Computed values

Sc$_{4}$PSe$_{3}$ in I4/mmm by DFT (r2SCAN) → V/N 20.0 Å3/atom
Co$_{4}$ZnGa$_{3}$ in P4/mmm by DFT (r2SCAN) → V/N 11.7 Å3/atom
Ta$_{5}$W$_{2}$ in R-3m by DFT (r2SCAN) → V/N 17.3 Å3/atom
PdTe$_{2}$ in Cmce by r2SCAN+rVV10 → V/N 25.7 Å3/atom [observed: PdTe2 (P-3m1): volume = 23.90 Å³/atom (113 K, diffraction)]
CsGdO2 in P63/mmc by DFT (r2SCAN) → V/N 19.1 Å3/atom
RbLaIn$_{2}$Cl$_{6}$ in R3 by r2SCAN+rVV10 → V/N 32.7 Å3/atom
C$_{20}$H$_{44}$Li$_{2}$N$_{4}$ in P-1 by r2SCAN+rVV10 → V/N 7.6 Å3/atom
Ag2HgI3Br in Cm by r2SCAN+rVV10 → V/N 35.1 Å3/atom
FeCrV4O12 in C2 by r2SCAN+U → V/N 13.1 Å3/atom
Pt4GaGe in P4/mmm by DFT (r2SCAN) → V/N 16.4 Å3/atom
HfRh2Sn2 in Pmmn by DFT (r2SCAN) → V/N 19.4 Å3/atom
C10H12Cl4MnN2 in P-1 by r2SCAN+rVV10 → V/N 12.3 Å3/atom
HfNb$_{2}$Mo$_{2}$ in Cmcm by DFT (r2SCAN) → V/N 17.6 Å3/atom
CrNi$_{6}$Rh in Fmmm by DFT (r2SCAN) → V/N 11.3 Å3/atom
HoBe$_{13}$ in Fm-3c by DFT (r2SCAN) → V/N 9.4 Å3/atom
C$_{12}$H$_{10}$CdN$_{6}$O$_{3}$ in P-1 by r2SCAN+rVV10 → V/N 10.0 Å3/atom
Tl$_{2}$SrBr$_{4}$ in C2/m by r2SCAN+rVV10 → V/N 33.8 Å3/atom
Zn3PI2Br in Pm by r2SCAN+rVV10 → V/N 27.8 Å3/atom
RbKC$_{2}$ in Pnma by DFT (r2SCAN) → V/N 25.3 Å3/atom
CsRbPdF$_{6}$ in P3m1 by DFT (r2SCAN) → V/N 17.5 Å3/atom
Sr$_{2}$Au$_{2}$Bi in Immm by r2SCAN+rVV10 → V/N 28.0 Å3/atom
C$_{28}$H$_{20}$N$_{6}$ in P-1 by r2SCAN+rVV10 → V/N 10.0 Å3/atom
Zr$_{6}$FeRh$_{5}$ in Cmmm by DFT (r2SCAN) → V/N 17.5 Å3/atom
BaAcAlTe$_{4}$ in P2$_{1}$/m by r2SCAN+rVV10 → V/N 36.5 Å3/atom